DFT results

We ran r2SCAN+D3(BJ) on a sheet of Sn2GeS6 and found that its calculated band gap is 1.6 eV.
When germanium-IV (at 2 GPa) is calculated with DFT-PBEsol, the lowest optical phonon at the zone centre (negative if imaginary) is 68.92 cm⁻¹.
We ran DFT (r2SCAN) on ordered GaTe₀.₅S₀.₅ (#69) and found that its formation energy is -0.4 eV per atom.
We ran DFT-PBEsol on ordered Sn₀.₅Si₀.₅O₂ (#119) (remark: without LO-TO splitting) and found that its highest zone-center phonon is 847 cm⁻¹.
We ran AM05 on Ge1 Pt1 Ru1 Si1 (#6) (on the lattice of PtNiGeSi) and found that its calculated band gap is 0.0 eV.
When PtAuRuAl (Pmmm) (at 9 GPa) is calculated with DFT-PBE, the density of states within about 0.2 eV of the Fermi level is 0.820 states/eV per atom and the mean Fermi velocity is 3.866 10⁵ m/s.
As measured, unstrained Ga1 In1 O3 (β-Ga2O3 type, C2/m) has a band gap of 3.3 eV (approximate). When Ga1 In1 O3 (#8) (+3% biaxial strain in the (100) plane) is calculated with HSE06@PBE, the calculated smallest direct gap is 2.433 eV.
As measured, InN (P63mc) has a volume of 15.39 Å³/atom (diffraction). We ran GFN1-xTB (tight binding) on wurtzite indium(III) nitride and found that its volume is 17 Å³ per atom.
When K6ZnSe4 (P63mc) (at 1.5 GPa) is calculated with DFT-PBE, the electron effective mass is 0.29 electron masses.
When Ge1 N4 Si2 (#160) (at 7.5 GPa) is calculated with GFN1-xTB (tight binding), the volume is 9 Å³ per atom.
We ran DFT (r2SCAN) on Ni1 Si4 Ti2 Zr1 (#6) (+1.5% shear strain between [100] and [010]) and found that its calculated band gap is 0.0 eV.
We ran DFT-PBEsol on ScZn2 (I4/mmm) and found that its formation energy is -0.3 eV per atom.
In the lab, GeO2 (rutile, P42/mnm) shows a band gap of 4.6 eV. When beta-quartz GeO2 (P6222) is calculated with DFT (LDA), the calculated band gap is 2.9 eV.
We ran r2SCAN+rVV10 on C5 Ta3 W2 (#166) (at 6 GPa) (remark: doubtful) and found that its density of states within about 0.2 eV of the Fermi level is 0.307 states/eV per atom.
We ran RPBE on Fe2Co4PbSi (R-3m) (+0.5% biaxial strain in the (0001) plane) and found that its density of states within about 0.2 eV of the Fermi level is 0.656 states/eV per atom, its spin polarisation near the Fermi level is -32.71 % and its largest spin moment on one atom is 2.776 μB.
When Al2 Ta1 Ti1 (#47) is calculated with DFT-PBEsol, the bulk modulus is 143 GPa.
When CdHgSe2 (P-4m2) is calculated with PET-OMat-S (machine-learned potential) (remark: without LO-TO splitting), the highest zone-center phonon is 165 cm⁻¹.
When Hf1 O6 Si2 (#21) (on the lattice of GeSi2O6) is calculated with DFT-PBE, the mean distance to the nearest neighbour is 1.629 Å and the mean distance from the Hf site to its 4 nearest neighbours is 1.915 Å.
We ran PW91 on ordered Hg₀.₂₅Zn₀.₇₅S (#156) (-1.5% biaxial strain in the (0001) plane) and found that its hole mass (harmonic mean over directions) is 0.414 m_e.
We ran optB88-vdW on zincblende tin monocarbide and found that its bulk modulus is 112 GPa.
When Cl1 F1 Sr1 (#216) is calculated with WC, the calculated smallest direct gap is 6.274 eV.
In the lab, AlAs (zincblende, F-43m) at ambient pressure shows a band gap of 2.13 eV (300 K, indirect). When zincblende aluminium arsenide (#216) (at 3 GPa) is calculated with B3PW91, the calculated band gap is 2.6 eV.
We ran DFT (r2SCAN) on ordered Zr₀.₅Ti₀.₅Si₂ (#59) and found that its density of states within about 0.4 eV of the Fermi level is 0.245 states/eV per atom.
We ran MACE-MPA-0 (machine-learned potential) on Cu1 Mg1 O2 (#156) and found that its bulk modulus is 123 GPa.